DFT results

AM05 run on spinel Li2MoO4 (remark: doubtful: it includes the strain energy of another functional's geometry) finished: E_form = -2.18 eV atom⁻¹; vs experiment: Li2MoO4 (R-3): formation enthalpy = -1520 kJ/mol (298.15 K, National Bureau of Standards evaluation of thermochemical measurements)
GGA-PBEsol run on barium yttrium carbide Ba5YC6 in C2/m, pressure: 1 GPa finished: cell length a = 6.724 Å, cell parameter along the b axis = 11.97 Å, c-axis lattice parameter = 6.942 Å, density = 5.393 g cm⁻³, average distance from each atom to its closest neighbor = 2.567 Å, minimum distance from Ba to its nearest neighbors = 2.755 Å
LDA run on intermetallic AgAu2CuIn2 in P3m1 finished: DOS within ~0.2 eV of E_F = 0.277 states/eV per atom
HSE run on B-Ta2O5 in C2/c, biaxially strained by +0.5% in the (001) plane finished: cell length a = 12.88 Å, cell parameter along the b axis = 4.898 Å, c-axis lattice parameter = 5.519 Å, density = 8.669 g cm⁻³, average distance from each atom to its closest neighbor = 1.892 Å, minimum distance from O to its nearest neighbors = 1.836 Å; vs experiment: Ta2O5 (C2/c): a = 12.785, b = 4.854, c = 5.528 Å (X-ray powder diffraction, on the paper's own axes); unstrained Ta2O5 (phase not stated): density = 8.02 g/cm³
HSE run on BaSrCa2As2O in I4mm finished: density = 4.320 g cm⁻³, average distance from each atom to its closest neighbor = 2.708 Å, cell length a = 4.667 Å, c-axis lattice parameter = 16.62 Å, mean As-site bond distance (CN = 9) = 3.277 Å
GGA-PBEsol run on Ruddlesden-Popper Sr2TiO4 in I4/mmm (remark: without LO-TO splitting) finished: ω_max(Γ) = 557 cm⁻¹; vs experiment: highest zone-centre phonon = 578 cm⁻¹ (powder, Raman)
HSE06+D3(BJ) run on TaW3S5Te3 in Pm (remark: doubtful: it includes the strain energy of another functional's geometry) finished: E_form = -0.69 eV atom⁻¹
PET-OMat-S (machine-learned potential) run on InNi3Sn3 in Cm finished: E_form = -0.22 eV atom⁻¹
r²SCAN run on indium gallium zinc oxide InGaZnO4 in R3m, biaxially strained by +0.5% in the (10-10) plane finished: electron effective mass = 0.22 m0; vs experiment: unstrained InGaZnO4 (amorphous): electron mass = 0.34 m_e
GGA-PBEsol run on YNiAl4Ge2 in R-3m finished: volume = 18.2 Å³/atom
r²SCAN run on Ta5W3 in R32, -1% uniaxial strain along [0001] finished: DOS within ~0.2 eV of E_F = 0.958 states/eV per atom
MVS run on Ru3Ir4Co in Amm2, +3% uniaxial strain along [100] finished: DOS within ~0.2 eV of E_F = 1.109 states/eV per atom
r²SCAN run on MgZnPI in Pmm2 finished: electron effective mass = 0.35 m0
GGA-PBEsol run on intermetallic PaRu2In in Fm-3m, biaxially strained by +0.8% in the (001) plane finished: theoretical band gap E_g = 0.00 eV
PBEsol+SOC run on FeNO4 in C2 finished: maximum local spin moment = 3.838 μ_B, max. abs. orbital moment on a single atom = 0.022 μ_B
GGA-PBEsol run on Lu2Pd5B4 in Fmmm (remark: without LO-TO splitting) finished: ω_max(Γ) = 764 cm⁻¹
r²SCAN run on Li3SbO4 in I4/mmm, same cell size and shape as Li3UO4 finished: electron effective mass = 0.55 m0
MACE-MPA-0 (machine-learned potential) run on yttrium manganese tin silicide YMn2SnSi in I4mm (remark: not the ground state) finished: volume = 18.2 Å³/atom
optB88-vdW run on AgAlPbTe4 in I-4 (remark: doubtful: it includes the strain energy of another functional's geometry) finished: E_form = -0.19 eV atom⁻¹
r²SCAN run on ordered Zr1.5Ti1.5CN2 in Pmm2, -2.4% uniaxial deformation along [010] finished: cell length a = 3.168 Å, cell parameter along the b axis = 4.370 Å, c-axis lattice parameter = 9.528 Å, density = 6.262 g cm⁻³, average distance from each atom to its closest neighbor = 2.163 Å, minimum distance from N to its nearest neighbors = 2.149 Å
LDA run on C24H16S2 in P2_1 finished: theoretical band gap E_g = 1.70 eV
PET-OMat-S+D3(BJ) (machine-learned potential) run on InGeS3 in C2/m, at 1.5 GPa finished: volume = 21.5 Å³/atom
rVV10 run on intermetallic RhCo3 in P-6m2 finished: E_form = 0.06 eV atom⁻¹
r²SCAN run on Ge5Si10C in P3m1, +2% biaxial strain in the (0001) plane finished: volume = 20.4 Å³/atom
PBE0 run on Si6H22N2O6P2 in P2_1/c finished: theoretical band gap E_g = 5.81 eV
SOGGA11 run on intermetallic Au8Zn2Ga in C2/m finished: DOS within ~0.4 eV of E_F = 0.281 states/eV per atom
HSE run on intermetallic HfCuGa2 in Cmcm, pressure: 2 GPa finished: theoretical band gap E_g = 0.00 eV
HSE run on Sr2ZnAsSb in Cmc21 finished: theoretical band gap E_g = 0.78 eV
r²SCAN run on InAl3As2P2 in Pm finished: density = 3.700 g cm⁻³, average distance from each atom to its closest neighbor = 2.409 Å, cell length a = 5.677 Å, cell parameter along the b axis = 4.015 Å, c-axis lattice parameter = 8.023 Å, angle between the a and c axes of the conventional cell = 90.11 °
HSE run on Al6N5As in R3 finished: volume = 11.9 Å³/atom
GGA-PBEsol run on Fe3CoAl4 in P4/mmm, at 4 GPa finished: volume = 11.2 Å³/atom
r²SCAN run on Pb4As2O in I4mm finished: volume = 26.5 Å³/atom